Simulation summary

* rhombohedral LaFCl2 (R3m), uniaxial strain ∥ [1-100]: +1%: vdW-DF2 atomic volume 25.4 A^3/atom
* rhombohedral CoLa2PbSrTe2O12 (R3): r2SCAN meta-GGA (remark: doubtful: two programs disagree under PBEsol) highest spin moment of any atom 2.635 μB
* tetragonal FeRh4La2As3 (P-4m2): PET-OMat-S (machine-learned potential) heat of formation -0.84 eV atom⁻¹
* Ag3InGa2Se6 (C2/m), +3% uniaxial strain along [100]: r2SCAN meta-GGA cell parameter a 6.852 Å, crystallographic density D_x 6.795 g cm⁻³
* Cd2LaRh (Cmcm), +3% uniaxial strain along [010]: PBEsol+DMFT largest long-lived d-shell local moment in the paramagnetic state 0.031 μB, largest unscreened (instantaneous) d-shell local moment 1.087 μB, ratio of the quasiparticle effective mass to the band mass 1.036
* trigonal Mo3ZrSe2Te6 (P3m1): DFT-LDA density of states N(E) averaged over approximately E_F ± 0.4 eV 0.308 states/eV per atom
* monoclinic C4H3RuO4P (Cc): HSE06+D3 theoretical band-gap energy 4.30 eV
* hexagonal AlPtZr (P-62m), [1-100] axis strained by -3%, remaining dimensions unchanged: HSE12s+SOC (remark: doubtful: the average over energy may be far from the value at the Fermi level itself, and can even change the other way) density of states N(E) averaged over approximately E_F ± 0.2 eV 0.517 states/eV per atom
* r-BN (R3m), at 1.5 GPa: rVV10 conduction-band effective mass 0.50 m_e
* rhombohedral AlIn6P3As4 (R3m), at 3 gigapascals: DFT (PBEsol) density of states N(E) averaged over approximately E_F ± 0.4 eV 0.419 states/eV per atom
* high-pressure clinoenstatite (MgSiO3) (C2/c): DFT (PBEsol) atomic volume 10.1 A^3/atom [experiment: MgSiO3 (Pbca): volume 10.41 Å³/atom (diffraction)]
* tetragonal Ni2Ce3B2N3 (I4/mmm), under biaxial strain of +0.5% in the (001) plane: r2SCAN meta-GGA atomic volume 12.9 A^3/atom [experiment: unstrained Ni2Ce3B2N3 (I4/mmm): volume 13.01 Å³/atom (diffraction)]